Calculated properties

At the r2SCAN+rVV10 level, Mg$_{2}$PCl (R-3m, #166) shows a ρ$_{calc}$ of 2.40 g/cm³, a decomposition energy (negative if stable) of 114 meV/atom and an atomisation energy per atom of 3.35 eV atom⁻¹. At the DFT (PBE) level, NaB$_{3}$S (P4/mbm, #127) shows a total magnetic moment per atom of 0.00 Bohr magnetons per atom. At the r2SCAN meta-GGA level, EuPtSn (Pnma, #62) shows a magnitude of the spin polarization at the Fermi level of 44 %. At the r2SCAN meta-GGA level, TlAuI$_{2}$ (I4$_{1}$/amd, #141) shows a heat of formation of -0.32 eV atom⁻¹. According to r2SCAN meta-GGA, Hf3Ti2Pt3C (P63/mcm) has a heat of formation of -1.05 eV atom⁻¹. At the r2SCAN meta-GGA level, Cs2TlGaF6 (Fm-3m) shows a volume per atom of 19.2 Å^3/atom. According to DFT (PBE), Tm$_{3}$Sc$_{4}$S$_{8}$ (P4/mmm, #123) has a volume per atom of 19.9 Å^3/atom. According to r2SCAN meta-GGA, Fe$_{3}$Co$_{3}$SiP$_{2}$ (P-62m, #189) has a ρ$_{calc}$ of 7.23 g/cm³, a decomposition energy (negative if stable) of 51 meV/atom, an atomisation energy per atom of 4.78 eV atom⁻¹ and a density of states at the Fermi energy of 0.44 per eV per atom. According to HSE06 hybrid DFT, LiSbO3 (R3c) has a total magnetic moment per atom of 0.00 Bohr magnetons per atom. At the r2SCAN meta-GGA level, K3AuSn4 (Pmmn) shows a volume per atom of 36.4 Å^3/atom. According to r2SCAN meta-GGA, NbMn$_{6}$Ga$_{2}$Ge$_{4}$ (P6/mmm, #191) has a total magnetic moment per atom of 0.00 Bohr magnetons per atom. According to r2SCAN+rVV10, Cs$_{2}$KScCl$_{6}$ (P2$_{1}$/c, #14) (no spin) has a volume per atom of 31.5 Å^3/atom. According to r2SCAN+rVV10, MgSiAsP (I2$_{1}$2$_{1}$2$_{1}$, #24) has a heat of formation of -0.46 eV atom⁻¹. At the DFT (PBE) level, TbGaF$_{6}$ (Imma, #74) shows a volume per atom of 21.3 Å^3/atom. At the r2SCAN meta-GGA level, Zr3TiPt2 (Fd-3m) shows a total magnetic moment per atom of 0.00 Bohr magnetons per atom. At the r2SCAN+rVV10 level, chalcopyrite CdGeP$_{2}$ (I-42d, #122) shows a volume per atom of 22.2 Å^3/atom. Measurements on CdGeP2 (I-42d) find a volume of 22.15 Å³/atom (diffraction). At the DFT (PBE) level, Heusler Ni$_{2}$TiSn shows a total magnetic moment per atom of 0.00 Bohr magnetons per atom. According to DD-r2SCANH with spin-orbit coupling, Pb$_{2}$MgTeO$_{6}$ (Fm-3m, #225) has a theoretical energy gap of 4.49 eV. At the DFT (PBE) level, BiNiO(AsO$_{4}$) (P-1, #2) shows a max. atomic moment of 1.55 Bohr magnetons, a magnetization of 0.00 T and a FM stabilisation energy against the most favourable competing order of -14 meV per magnetic atom. According to optB86b-vdW, PdSi2Se5 (Pm) has a ρ$_{calc}$ of 4.69 g/cm³ and a decomposition energy (negative if stable) of 68 meV/atom. According to r2SCAN meta-GGA, MnFe$_{3}$As$_{4}$ (P2$_{1}$/m, #11) has a volume per atom of 14.7 Å^3/atom. At the r2SCAN meta-GGA level, CsRu(AsO$_{4}$)$_{2}$ (C2/m, #12) shows a max. atomic moment of 1.51 Bohr magnetons, a magnetization of 0.00 T and a FM stabilisation energy against the most favourable competing order of -52.6 meV per magnetic atom. At the r2SCAN meta-GGA level, scheelite-type GdVO$_{4}$ shows a max. atomic moment of 6.89 Bohr magnetons, a magnetization of 0.00 T and a FM stabilisation energy against the most favourable competing order of -1 meV per magnetic atom. According to r2SCAN+rVV10, AlSn$_{2}$PO$_{6}$ (P-31c, #163) has a heat of formation of -2.19 eV atom⁻¹. At the r2SCAN meta-GGA level, ZrTcSi (Pnma, #62) shows a volume per atom of 16.2 Å^3/atom. According to r2SCAN+U, Ba$_{5}$FeCr$_{2}$O$_{8}$ (Pmmm, #47) has a heat of formation of -2.50 eV atom⁻¹. According to r2SCAN meta-GGA, LiAg$_{3}$ZnAl (I4/mmm, #139) has a volume per atom of 15.5 Å^3/atom. According to the learned potential PET-MAD, at its own relaxed structure and not DFT's, La$_{8}$Ru$_{4}$Br$_{3}$ (R-3m, #166) has a MLIP equilibrium volume V$_{0}$ of 30.51 Å^3/atom, a formation energy from geometry optimization with a machine learning interatomic potential alone of -0.856 eV atom⁻¹ and an energy above hull after MLIP-only relaxation of 39 meV/atom. At the HSE06 hybrid DFT level, orthorhombic LaInO$_{3}$ (Pnma, #62) shows a theoretical energy gap of 4.34 eV. At the HSE06 hybrid DFT level, CsRb3O2 (P-4m2) shows a theoretical energy gap of 2.61 eV. At the optB88-vdW level, Tl$_{2}$Hg$_{3}$S$_{4}$ (C2, #5) shows a total magnetic moment per atom of 0.00 Bohr magnetons per atom. According to r2SCAN meta-GGA, NaAlC (P4/nmm, #129) has a heat of formation of 0.06 eV atom⁻¹.